DFT results

At the PBE+D3 level, cubic AsB shows a computed VBM–CBM gap of 1.21 eV. In the lab, it shows a band gap of 1.83 eV (zincblende, single crystal, UV-Vis transmission). At the DFT-PBEsol level, a sheet of MgCdBr4 shows a computed VBM–CBM gap of 3.43 eV.